[HSE06@PBE] LuOCl (#129): calculated electronic band gap = 6.40 eV
[DFT-PBEsol] Ge3SSe2 (#71): V/N = 20.7 A^3/atom
[DFT-HSE06] cubic double perovskite Ba2YBiO6, at 2.5 GPa: calculated minimum direct band gap = 4.062 eV
[HSE06@PBE] rutile-type ZrO2 (#136), cell parameters taken from SnO2: calculated minimum direct band gap = 5.634 eV [lab value: unstrained ZrO2 (monoclinic, P21/c): smallest direct gap 5.3 eV (electron energy loss spectroscopy)]